When Cs₃KAg₂Bi₂ [Pm] is calculated with HSE06@PBE, the calculated band-gap energy is 1.22 eV.
We ran PBE on the hafnium germanate(001) surface [I4₁/a] (5.2 Å film) and found that its E_vac − E_VBM is 7.34 eV.
When HfZrN₂ [P4/mmm] is calculated with r2SCAN, the volume per atom is 11.8 A^3/atom.
We ran LDA on I_Se (site 1 of 3) in Mo₂SSe₃ [P6̄m2] (16.7% I) (remark: doubtful) and found that its cell spin magnetic moment is 0.000 Bohr magnetons and its largest local spin magnetic moment μ_spin is 0.000 Bohr magnetons.
When neutral Oᵢ in Zr₂N [P4₂/mnm] (24-atom cell) is calculated with TPSS, the electronic density of states near the Fermi level (within about 0.4 eV) is 0.477 states/eV per atom.
When neutral Vac_Cd in a sheet of Cd₂HgCl₆ (27-atom cell) is calculated with PBE, the cell spin magnetic moment is 2 Bohr magnetons and the largest local spin magnetic moment μ_spin is 0.245 Bohr magnetons.
When Cs2Au2I3Cl3 [Fmm2] is calculated with PBE, the volume per atom is 40.0 A^3/atom.
When MgMnO₂ [C2/m] is calculated with PBEsol, the largest local spin magnetic moment μ_spin is 4.059 Bohr magnetons.
When a nanosheet of orthorhombic germanium selenide (1 layer) is calculated with rev-vdW-DF2, the electron affinity (EA) is 3.54 eV. Experiment gives GeSe (Pnma) an electron affinity of 4.27 eV (ionisation energy less the band gap).
We ran LDA on Al substituting for Sn (site 2 of 3) in YNb6Sn6 [P6/mmm] (16.7% Al) and found that its electronic density of states near the Fermi level (within about 0.4 eV) is 0.506 states/eV per atom.
We ran PBE+D3(BJ) on the GaInN₂(112̄0) surface [R3̄m] (6.3 Å film) and found that its calculated band-gap energy is 0.00 eV. As measured, In0.5Ga0.5N (alloy, wurtzite, P63mc) has a band gap of 1.75 eV (film, 295 K, optical absorption).
When Cd₂MgSe₃ [I4̄m2] is calculated with HSE06@PBE, the calculated band-gap energy is 2.02 eV.
When the MnP-type nickel monosilicide(100) surface [Pnma] (12.8 Å film) is calculated with PBEsol, the surface formation energy is 2.44 J m⁻².
We ran r2SCAN on the PtCo₂Si₆(001) surface [Immm] (17.3 Å film) and found that its workfunction is 4.98 eV.
When CdZn₂O₃ [P3m1] is calculated with revPBE, the calculated occupied-unoccupied gap is 0.134 eV.
We ran PBEsol on Bi_Nb in HfNbO₄ [P4̄m2] (1 in 4) and found that its substitutional energy is 1.47 eV.